[r2SCAN] AuInSb2 (#25): DOS within ~0.2 eV of E_F = 0.437 states/eV per atom, average Fermi velocity = 8.584 10⁵ m/s, direction-averaged Drude plasma frequency = 7.500 eV, orientation-averaged ρλ product = 10.47 10⁻¹⁶ Ω m²
[HISS] Ni5PTe2 (I4/mmm), on the lattice of Ni5AsTe2: DOS within ~0.2 eV of E_F = 0.377 states/eV per atom
[r2SCAN] Mo4Rh3Pt (#42): DOS within ~0.2 eV of E_F = 0.618 states/eV per atom
[HSE06] Ga3InNAs3 (#38): DOS within ~0.2 eV of E_F = 0.131 states/eV per atom
[PBEsol] CsCl-type iron monosilicide, at a pressure of 9 GPa: DOS within ~0.2 eV of E_F = 0.364 states/eV per atom, average Fermi velocity = 1.988 10⁵ m/s, Voigt–Reuss–Hill shear modulus = 145.2 GPa, VRH-averaged elastic modulus E = 375.4 GPa, elastic constant C11 = 523.4 GPa, elastic constant C12 = 190.2 GPa; vs measured: FeSi (P213) at ambient pressure: shear modulus 116.5 GPa (ultrasonic interferometry with synchrotron X-rays), Young's modulus 310 GPa
[PBEsol] Y4O (#221): DOS within ~0.2 eV of E_F = 1.085 states/eV per atom
[HSE06] MoCu (Pmma): DOS within ~0.2 eV of E_F = 0.515 states/eV per atom, average Fermi velocity = 5.142 10⁵ m/s
[HISS+SOC] Au2PtIn (#139): DOS within ~0.2 eV of E_F = 0.303 states/eV per atom, average Fermi velocity = 11.59 10⁵ m/s
[PBEsol] gallium arsenide (#194), constrained to the AlAs lattice: DOS within ~0.2 eV of E_F = 0.400 states/eV per atom, average Fermi velocity = 8.142 10⁵ m/s, direction-averaged Drude plasma frequency = 7.099 eV, in-plane Drude plasma frequency = 6.781 eV, unscreened plasma frequency along c = 7.697 eV, orientation-averaged ρλ product = 10.20 10⁻¹⁶ Ω m²
[PBEsol] ordered LaP0.75Sb0.25 (#65): DOS within ~0.2 eV of E_F = 0.131 states/eV per atom, Voigt–Reuss–Hill shear modulus = 40.85 GPa, VRH-averaged elastic modulus E = 102.9 GPa, polycrystalline Poisson's ratio ν (Hill average) = 0.260, longitudinal wave velocity of the polycrystalline aggregate = 4.725 km s⁻¹, speed of sound (shear waves, polycrystal) = 2.691 km s⁻¹
[PBEsol] Pt2AuZn (#25): DOS within ~0.2 eV of E_F = 0.439 states/eV per atom, average Fermi velocity = 5.956 10⁵ m/s, Voigt–Reuss–Hill shear modulus = 45.12 GPa, VRH-averaged elastic modulus E = 126.2 GPa, direction-averaged Drude plasma frequency = 5.778 eV, orientation-averaged ρλ product = 10.87 10⁻¹⁶ Ω m²
[LDA] Pt6AuMn (#225) (remark: not the ground state; doubtful): DOS within ~0.2 eV of E_F = 1.069 states/eV per atom
[LDA] Al5NAs4 (#44), constrained to the Ga5NAs4 lattice: DOS within ~0.2 eV of E_F = 0.015 states/eV per atom
[HSE06+D3(BJ)] ZrTiTe4 (P2/m), +1.8% shear strain between [010] and [100] (remark: doubtful): DOS within ~0.2 eV of E_F = 0.248 states/eV per atom
[vdW-DF-cx] Zn2Cu (#129), biaxial ε_∥ = -1.2%, (001) plane: DOS within ~0.2 eV of E_F = 0.217 states/eV per atom
[revTPSS] InGa2Bi3 (#119): DOS within ~0.2 eV of E_F = 0.120 states/eV per atom
[r²SCAN+rVV10] NbIr3 (P63/mmc), on the lattice of WIr3 (remark: doubtful): DOS within ~0.2 eV of E_F = 0.320 states/eV per atom
[optB88-vdW] SrMgCu2Zn2 (#164): DOS within ~0.2 eV of E_F = 0.447 states/eV per atom
[PBEsol] GaAl4N2As3 (#160), +1.5% (0001) biaxial strain, out-of-plane dimension fixed: DOS within ~0.2 eV of E_F = 0.063 states/eV per atom, strain energy = 4.835 meV per atom, ⟨σ_∥⟩ (tension positive) = 2.893 GPa
[rev-vdW-DF2] ZrTiSe2Te2 (P2/m): DOS within ~0.2 eV of E_F = 0.299 states/eV per atom
[r2SCAN] BaY (#164): DOS within ~0.2 eV of E_F = 1.443 states/eV per atom, direction-averaged Drude plasma frequency = 2.157 eV, in-plane Drude plasma frequency = 2.273 eV, unscreened plasma frequency along c = 1.905 eV, orientation-averaged ρλ product = 29.67 10⁻¹⁶ Ω m², ρλ figure of merit for basal-plane transport = 26.43 10⁻¹⁶ Ω m²
[HSE06] LuPtP (#187): DOS within ~0.2 eV of E_F = 0.285 states/eV per atom, average Fermi velocity = 7.294 10⁵ m/s
[LDA] BaCrF6 (#166), biaxial ε_∥ = +1%, (0001) plane: DOS within ~0.2 eV of E_F = 0.929 states/eV per atom, spin polarization around the Fermi energy = 100 %, largest atomic spin magnetic moment = 1.857 μ_B
[TPSS] Ti2NiB2 (P4/mbm): DOS within ~0.2 eV of E_F = 0.668 states/eV per atom
[HSE12s] TaMoIr2 (I-4m2), on the lattice of TaFeIr2: DOS within ~0.2 eV of E_F = 0.627 states/eV per atom, average Fermi velocity = 4.340 10⁵ m/s
[HSE06] Ta2NbSb (#40): DOS within ~0.2 eV of E_F = 0.269 states/eV per atom
[HSE06] Hf2PdH2 (#139): DOS within ~0.2 eV of E_F = 0.461 states/eV per atom
[PBEsol] TiNi4Cu (#216) (remark: doubtful): DOS within ~0.2 eV of E_F = 0.625 states/eV per atom
[LDA] LiHgN (#160): DOS within ~0.2 eV of E_F = 0.219 states/eV per atom
[WC] PdNi2Al3 (#123): DOS within ~0.2 eV of E_F = 0.388 states/eV per atom
[PBEsol] Heusler TiFe2Sn, +1.8% shear deformation between [001] and [110]: DOS within ~0.2 eV of E_F = 0.261 states/eV per atom, average Fermi velocity = 1.534 10⁵ m/s, strain energy = 1.592 meV per atom, stress in shear = 2.135 GPa
[r²SCAN+D3(BJ)-ATM+SOC] Ti3TaAl2C2 (#156): DOS within ~0.2 eV of E_F = 0.331 states/eV per atom